Computed values

PtS₂ (P3̄m1) was studied in DFT (LDA) (remark: without LO-TO splitting), where its top zone-centre optical mode equals 336 cm⁻¹. When PtS2 (P-3m1) is measured, the highest zone-centre phonon is 343 cm⁻¹ (film, Raman). Within DFT (r2SCAN), B2 LuIr (-0.5% biaxial strain in the (001) plane) (remark: doubtful) is found to have a density of electronic states g(E) within roughly 0.2 eV on either side of the Fermi level of 0.183 states/eV per atom and an average Fermi velocity of 2.391 10⁵ m/s. BaPbRu₂O₆ (Imm2) was studied in AM05, where its magnetization M equals 0.33 Bohr magnetons per atom. Within DFT (r2SCAN), Mn3NiN (P-4m2) is found to have a density of electronic states g(E) within roughly 0.4 eV on either side of the Fermi level of 0.474 states/eV per atom and a largest atomic spin magnetic moment of 3.430 μ_B. Within rev-vdW-DF2+U, Gd₂CoTiO₆ (Fm3̄m) is found to have a magnetization M of 1.50 Bohr magnetons per atom. An isolated sheet of WTe₂ (+0.75% biaxial strain in its plane) was studied in DFT-PBE, where its harmonic mean of the directional hole effective masses equals 0.398 m₀, its strain energy equals 0.849 meV atom⁻¹ and its mean normal membrane stress (tension positive) equals 0.760 N/m. Ni2Ge (P63/mmc) was studied in DFT-PBEsol, where its V/N equals 11.5 Å³ per atom. Within MACE-MPA-0 (machine-learned potential), SnZn₃Zr₄O₁₂ (Im3̄) is found to have a bulk modulus B of 172 GPa. Within PET-OMAD-S (machine-learned potential), A15 Cr₃Si is found to have a V/N of 11.1 Å³ per atom. Measurements on it find a volume of 11.81 Å³/atom (diffraction). Within PET-OMat-S (machine-learned potential), RuV3O8 (Pmmm) (remark: doubtful: it relaxed to a cell whose proportions differ from the given one's by over 8%) is found to have a Hill-averaged shear modulus GH of 103.2 GPa, a Hill Young's modulus EH of 268.8 GPa, a νH of 0.303, a longitudinal sound speed in the polycrystalline material of 8.491 km s⁻¹, a polycrystalline shear wave velocity of 4.516 km s⁻¹ and a Debye temperature derived from elastic moduli of 687.2 K. Au₂Sb (P4/nmm) (on the lattice of Cu2Sb) was studied in vdW-DF2, where its density of electronic states g(E) within roughly 0.2 eV on either side of the Fermi level equals 0.348 states/eV per atom. Within r²SCAN+rVV10, HfGeTi2O8 (Pmm2) (-3% biaxial strain in the (001) plane) is found to have a V/N of 10.8 Å³ per atom. MnFe₂Ga (I4/mmm) was studied in DFT-PBEsol, where its a-axis length equals 3.967 Å, its c equals 5.606 Å, its D_calc equals 8.896 g/cm3, its ⟨dNN⟩ equals 2.429 Å, its shortest Fe–neighbor distance in the first coordination shell equals 2.429 Å and its distance from iron to the furthest atom in its first coordination sphere equals 2.429 Å. fluorite-type NiSi₂ (+1.5% shear strain between [001] and [110]) was studied in SevenNet-l3i5 (machine-learned potential) (remark: without LO-TO splitting), where its top zone-centre optical mode equals 275 cm⁻¹. Within MS2, ScBi₂AlO₆ (R3) (remark: doubtful: it includes the strain energy of another functional's geometry) is found to have a formation enthalpy of -2.22 eV per atom. Within GW (G0W0 from PBE), In₂AlP₂As (P3m1) (+3% biaxial strain in the (0001) plane) is found to have a calculated direct gap Eg,dir of 0.888 eV.